Simulation summary

## YScAl2N4 (R-3m)
PBE results
remark: doubtful: it includes the strain energy of another functional's geometry
E_f: -1.38 eV atom⁻¹

## C15b HfNi5, P = 10 GPa
PBE results
magnetization M: 0.05 Bohr magnetons per atom

## RbNiCl3 (P63/mmc), +2% uniaxial strain along [0001]
PBE results
V/N: 26.4 Å3/atom
experiment: unstrained RbNiCl3 (P63/mmc): volume 24.74 Å³/atom (diffraction)

## Mg2Co (P6_222)
PBEsol results
V/N: 16.6 Å3/atom

## In4AsP3 (P1), 42% unlike-species pairs, Cm ordering
PBE0 results
calculated band gap: 1.66 eV

## Co4GeSi3 (Pm)
PBE results
V/N: 12.1 Å3/atom

## SnMoSe4, 2D form, +1.6% in-plane uniaxial strain perpendicular to the shortest lattice vector
LDA results
DOS within ~0.2 eV of E_F: 0.321 states/eV per atom
uniaxial stress (tension positive): 0.966 N/m

## Ga2AlInAsBi3 (Cm), on the lattice of Ga2AlInAsSb3
PBEsol results
remark: doubtful
DOS within ~0.2 eV of E_F: 0.056 states/eV per atom

## Pt2Al (P6_3/mmc)
r²SCAN results
volumetric mass density: 15.66 g/cm^3
avg. NN distance r_NN: 2.576 angstrom
a-axis lattice constant: 4.294 angstrom
unit-cell parameter c: 5.538 angstrom
mean distance between the platinum site and the 14 closest atoms: 2.885 angstrom

## Cs2LiInCl6 (Fm-3m), P = 1.5 GPa
PBE results
V/N: 27.1 Å3/atom
experiment: Cs2LiInCl6 (R-3m) at ambient pressure: volume 28.02 Å³/atom (diffraction)

## In3AlO6 (R3)
PBE results
CBM effective mass: 0.18 m₀

## HfTi2V2N5 (R-3m), +1.6% uniaxial strain parallel to [0001]
r²SCAN results
a-axis lattice constant: 3.013 angstrom
unit-cell parameter c: 36.89 angstrom
volumetric mass density: 7.661 g/cm^3
avg. NN distance r_NN: 2.117 angstrom
shortest Hf nearest-neighbour distance: 2.184 angstrom
maximum distance from Hf to its first-shell neighbors: 2.184 angstrom

## NiAg3 (P4/mmm)
PW91 results
mean Fermi speed: 5.435 10⁵ m/s

## La2Y2N3F3 (Pm)
PBE results
E_f: -2.47 eV atom⁻¹

## Ga2PSb (R3m)
SevenNet-0 (machine-learned potential) results
V/N: 24.9 Å3/atom

## CaMnCO5 (Cm)
PBE+U results
magnetization M: 0.38 Bohr magnetons per atom

## ScInN2 (R-3m), (0001)-plane biaxial strain: -1%
MACE-MPA-0 (machine-learned potential) results
V/N: 12.1 Å3/atom

## GaP, -2% uniaxial strain parallel to [110]
PBE0@PBE results
calculated lowest direct bandgap: 3.403 eV
experiment: unstrained GaP (F-43m): smallest direct gap 2.76 eV (300 K)

## PdPtSi (P-62m)
PBEsol results
E_f: -0.77 eV atom⁻¹

## GeSb2S4 (R3m)
optB88-vdW results
calculated band gap: 0.25 eV

## Ga2NAs (P3m1)
PBE results
V/N: 17.4 Å3/atom

## Co3Cu3Sn2 (Pmm2)
PET-OMat-S (machine-learned potential) results
V/N: 13.5 Å3/atom

## Li2TaNbS6 (R3), +1% biaxial strain in the (0001) plane
HSE06@PBE results
calculated lowest direct bandgap: 1.861 eV

## CdSnO3 (R32), +1.5% uniaxial strain parallel to [1-100]
PBEsol results
strain energy: 1.095 meV atom⁻¹
tension-positive uniaxial stress: 1.900 GPa

## La2Ag3Pd3Al4 (Amm2)
PBEsol results
calculated band gap: 0.00 eV

## Li2TaNbO6 (R-3), sheared by +3.38% between the [11-20] and [1-100] axes
PBE results
avg. NN distance r_NN: 1.991 angstrom
shortest Ta nearest-neighbour distance: 1.993 angstrom
maximum distance from Ta to its first-shell neighbors: 2.012 angstrom

## In5AlP6 (P-4m2), P = 6 GPa
PBEsol results
lowest zone-center optical phonon frequency (negative if imaginary): 43.94 cm^-1

## CoCl2, 2D form
PBE+U results
largest local magnetic moment (spin contribution): 2.680 μB

## Ta3Zn (Pmm2), on the lattice of Hf3Zn
PBE results
DOS within ~0.2 eV of E_F: 0.847 states/eV per atom
mean Fermi speed: 3.047 10⁵ m/s

## pre-perovskite PbTiO3 (I4/m), -1.5% biaxial strain in the (110) plane
PBE0 results
calculated band gap: 4.47 eV

## WC-type NbN, (0001)-plane biaxial strain: +0.5%
PBE results
lowest zone-center optical phonon frequency (negative if imaginary): 498.7 cm^-1

## Ca4PSbO (Cmcm), Amm2 order with 78% unlike pairs
MACE-MPA-0 (machine-learned potential) results
E_f: -1.67 eV atom⁻¹